First-principles data

## AuCuSi4Sn4 (space group C2, monoclinic)
MACE-MPA-0 (machine-learned potential) results
shear modulus (Hill average): 12.72 GPa
Young's modulus (Hill average): 35.68 GPa

## B4InSb5 (space group R3m, rhombohedral)
MACE-MPA-0 (machine-learned potential) results
shear modulus (Hill average): 27.49 GPa
Young's modulus (Hill average): 74.33 GPa
elastic constant C11: 148.7 GPa
elastic constant C12: 68.28 GPa
elastic constant C13: 59.97 GPa
elastic constant C33: 99.46 GPa

## alpha′-Ag3In (space group Pm-3m)
SevenNet-0 (machine-learned potential) results
shear modulus (Hill average): 11.79 GPa
Young's modulus (Hill average): 33.69 GPa
elastic constant C11: 93.07 GPa
elastic constant C12: 72.27 GPa
elastic constant C44: 12.81 GPa
Poisson's ratio (Hill average): 0.429
measured: Ag3In (alloy, P63/mmc): Young's modulus 82.3 GPa (303 K, nanoindentation)

## MnNbP2 (space group P-3m1, trigonal)
PET-OMat-S (machine-learned potential) results
shear modulus (Hill average): 90.25 GPa
Young's modulus (Hill average): 222.9 GPa
elastic constant C11: 183.1 GPa
elastic constant C12: 67.72 GPa
elastic constant C13: 137.9 GPa
elastic constant C33: 349.6 GPa

## Pd2Co3 (space group I4/mmm)
SevenNet-0 (machine-learned potential) results
shear modulus (Hill average): 62.39 GPa
Young's modulus (Hill average): 166.2 GPa
elastic constant C11: 256.4 GPa
elastic constant C12: 98.25 GPa
elastic constant C13: 149.8 GPa
elastic constant C33: 179.5 GPa

## Hf2SnSiO8 (space group I-4m2)
PBEsol results
shear modulus (Hill average): 68.28 GPa
Young's modulus (Hill average): 184.7 GPa
elastic constant C11: 329.4 GPa
elastic constant C12: 114.6 GPa
elastic constant C13: 143.0 GPa

## Cu6PbSn (space group Pmm2, orthorhombic)
PET-MAD-S 1.6 (machine-learned potential) results
shear modulus (Hill average): 33.97 GPa
Young's modulus (Hill average): 91.30 GPa
Poisson's ratio (Hill average): 0.344
longitudinal speed of sound in a polycrystal: 3.775 km/s
transverse speed of sound in a polycrystal: 1.843 km/s
elastic Debye temperature: 251.7 K

## ZrSe2 (zirconium diselenide) (space group Pca21, orthorhombic)
rVV10 results
shear modulus (Hill average): 30.69 GPa
Young's modulus (Hill average): 80.71 GPa
energy relative to the P21/c structure: 31.85 meV/atom
Poisson's ratio (Hill average): 0.315
longitudinal speed of sound in a polycrystal: 4.449 km/s

## AgTaO3 (space group R-3c)
PET-MAD-S 1.6 (machine-learned potential) results
shear modulus (Hill average): 80.91 GPa
Young's modulus (Hill average): 213.9 GPa
Poisson's ratio (Hill average): 0.322
longitudinal speed of sound in a polycrystal: 5.754 km/s
transverse speed of sound in a polycrystal: 2.950 km/s
elastic Debye temperature: 429.4 K

## Ag2NiSn (space group Pmm2, orthorhombic)
SevenNet-0 (machine-learned potential) results
shear modulus (Hill average): 12.83 GPa
Young's modulus (Hill average): 36.05 GPa

## InLi3 (space group Fm-3m, cubic), lattice fixed to that of Li3Hg
PET-OMat-S (machine-learned potential) results
shear modulus (Hill average): 15.65 GPa
Young's modulus (Hill average): 39.88 GPa
elastic constant C11: 39.23 GPa
elastic constant C12: 24.49 GPa
elastic constant C44: 25.78 GPa
Poisson's ratio (Hill average): 0.274

## C4Hf3Nb (space group Pm-3m, cubic)
MACE-MPA-0 (machine-learned potential) results
shear modulus (Hill average): 204.0 GPa
Young's modulus (Hill average): 497.4 GPa
elastic constant C11: 603.2 GPa
elastic constant C12: 141.7 GPa
elastic constant C44: 187.8 GPa
Poisson's ratio (Hill average): 0.220

## Ba2YTaO6 (space group Fm-3m)
PET-MAD-S 1.6 (machine-learned potential) results
shear modulus (Hill average): 82.85 GPa
Young's modulus (Hill average): 207.5 GPa
elastic constant C11: 288.4 GPa
elastic constant C12: 65.21 GPa
elastic constant C44: 67.77 GPa
Poisson's ratio (Hill average): 0.252

## wurtzite InP (space group P63mc)
PBEsol results
shear modulus (Hill average): 32.20 GPa
Young's modulus (Hill average): 83.40 GPa
elastic constant C11: 114.3 GPa
elastic constant C12: 49.83 GPa
elastic constant C13: 37.46 GPa
measured: InP (F-43m): shear modulus 33 GPa, Young's modulus 86 GPa

## Bi4Cr3Ni (space group P-3m1, trigonal)
SevenNet-l3i5 (machine-learned potential) results
shear modulus (Hill average): 18.89 GPa
Young's modulus (Hill average): 51.28 GPa
elastic constant C11: 75.43 GPa
elastic constant C12: 48.89 GPa
elastic constant C13: 51.69 GPa
elastic constant C33: 84.40 GPa

## CaIrMnP2 (space group I-4m2, tetragonal)
SevenNet-0 (machine-learned potential) results
shear modulus (Hill average): 48.76 GPa
Young's modulus (Hill average): 129.2 GPa
elastic constant C11: 210.7 GPa
elastic constant C12: 75.59 GPa
elastic constant C13: 90.56 GPa
elastic constant C33: 175.6 GPa

## CCd3Sc (space group Pm-3m, cubic)
PET-OMat-S (machine-learned potential) results
shear modulus (Hill average): 14.92 GPa
Young's modulus (Hill average): 41.14 GPa
elastic constant C11: 80.68 GPa
elastic constant C12: 44.69 GPa
elastic constant C44: 13.16 GPa

## Al2Ru (space group Fm-3m)
PET-OMat-S (machine-learned potential) results
shear modulus (Hill average): 34.79 GPa
Young's modulus (Hill average): 95.69 GPa
elastic constant C11: 176.0 GPa
elastic constant C12: 103.7 GPa
elastic constant C44: 33.90 GPa
Poisson's ratio (Hill average): 0.375

## ordered HgS0.5Se0.5 (space group P3m1, trigonal)
PBEsol results
remark: doubtful
shear modulus (Hill average): 14.04 GPa
Young's modulus (Hill average): 38.81 GPa
elastic constant C11: 74.03 GPa
elastic constant C12: 48.91 GPa
elastic constant C13: 39.60 GPa
elastic constant C33: 87.93 GPa

## FeO3Sc (space group R3c, rhombohedral)
PET-OMat-S (machine-learned potential) results
shear modulus (Hill average): 76.23 GPa
Young's modulus (Hill average): 199.0 GPa
elastic constant C11: 298.4 GPa
elastic constant C12: 145.8 GPa
elastic constant C13: 110.1 GPa
elastic constant C33: 228.0 GPa

## Sc4YN5 (space group R-3m)
MACE-MPA-0 (machine-learned potential) results
shear modulus (Hill average): 150.1 GPa
Young's modulus (Hill average): 352.9 GPa
elastic constant C11: 380.1 GPa
elastic constant C12: 82.67 GPa
elastic constant C13: 75.34 GPa
elastic constant C33: 404.9 GPa

## GaO2SSr (space group P4/mmm, tetragonal)
PET-OMat-S (machine-learned potential) results
shear modulus (Hill average): 23.76 GPa
Young's modulus (Hill average): 65.62 GPa
elastic constant C11: 167.5 GPa
elastic constant C12: 100.4 GPa
elastic constant C13: 46.65 GPa
elastic constant C33: 128.7 GPa

## WCoCuAl (space group Pmm2)
MACE-MPA-0 (machine-learned potential) results
remark: doubtful: it relaxed to a cell whose proportions differ from the given one's by over 8%
shear modulus (Hill average): 75.39 GPa
Young's modulus (Hill average): 202.9 GPa
Poisson's ratio (Hill average): 0.345
longitudinal speed of sound in a polycrystal: 5.486 km/s
transverse speed of sound in a polycrystal: 2.666 km/s
elastic Debye temperature: 378.9 K

## Ni2SeO (space group P4/mmm)
CHGNet 0.3.0 (machine-learned potential) results
shear modulus (Hill average): 45.72 GPa
Young's modulus (Hill average): 124.4 GPa
elastic constant C11: 249.3 GPa
elastic constant C12: 197.4 GPa
elastic constant C13: 42.15 GPa
elastic constant C33: 289.3 GPa

## Ga4PAs2Sb (space group P3m1)
PBEsol results
shear modulus (Hill average): 38.04 GPa
Young's modulus (Hill average): 95.62 GPa
elastic constant C11: 119.4 GPa
elastic constant C12: 45.01 GPa
elastic constant C13: 28.82 GPa
elastic constant C33: 145.8 GPa

## Ag2CdTl (space group Pmm2)
PET-MAD-S 1.6 (machine-learned potential) results
shear modulus (Hill average): 14.84 GPa
Young's modulus (Hill average): 40.70 GPa
Poisson's ratio (Hill average): 0.371
longitudinal speed of sound in a polycrystal: 2.596 km/s
transverse speed of sound in a polycrystal: 1.175 km/s
elastic Debye temperature: 144.0 K

## AlSc3Si (space group Pm-3m, cubic)
r2SCAN results
shear modulus (Hill average): 44.79 GPa
Young's modulus (Hill average): 109.0 GPa
elastic constant C11: 178.0 GPa
elastic constant C12: 7.37 GPa
elastic constant C44: 28.20 GPa
Poisson's ratio (Hill average): 0.217

## ordered CdSe0.25Te0.75 (space group Pmm2, orthorhombic)
Stillinger-Weber (force field) results
shear modulus (Hill average): 21.93 GPa
Young's modulus (Hill average): 56.58 GPa
Poisson's ratio (Hill average): 0.290
longitudinal speed of sound in a polycrystal: 3.558 km/s
transverse speed of sound in a polycrystal: 1.935 km/s
elastic Debye temperature: 201.8 K

## Hf3SSe5 (space group P3m1, trigonal)
PBE+D3(BJ) results
shear modulus (Hill average): 27.32 GPa
Young's modulus (Hill average): 66.00 GPa
elastic constant C11: 125.8 GPa
elastic constant C12: 24.42 GPa
elastic constant C13: 9.02 GPa

## CdS (cadmium sulphide) (space group P63mc, hexagonal), lattice fixed to that of CdSe
LDA results
shear modulus (Hill average): 20.55 GPa
Young's modulus (Hill average): 51.80 GPa
elastic constant C11: 65.28 GPa
elastic constant C12: 24.46 GPa
elastic constant C13: 18.14 GPa
measured: unstrained CdS (P63mc): Young's modulus 42 GPa; unstrained CdS (hexagonal, P63mc): shear modulus 15 GPa (polycrystal, 293 K), C11 81.6 GPa (single crystal), C12 53.21 GPa (single crystal, 298 K), C13 45.67 GPa (single crystal, 298 K)

## KNbO6SrTa (space group F-43m, cubic)
MACE-MPA-0 (machine-learned potential) results
shear modulus (Hill average): 89.79 GPa
Young's modulus (Hill average): 228.6 GPa
elastic constant C11: 339.7 GPa
elastic constant C12: 81.97 GPa
elastic constant C44: 70.27 GPa
Poisson's ratio (Hill average): 0.273

## AlTaO4 (aluminium tantalate) (space group Cmmm, orthorhombic)
PBE results
shear modulus (Hill average): 120.1 GPa
Young's modulus (Hill average): 302.7 GPa
Poisson's ratio (Hill average): 0.261
longitudinal speed of sound in a polycrystal: 7.234 km/s
transverse speed of sound in a polycrystal: 4.117 km/s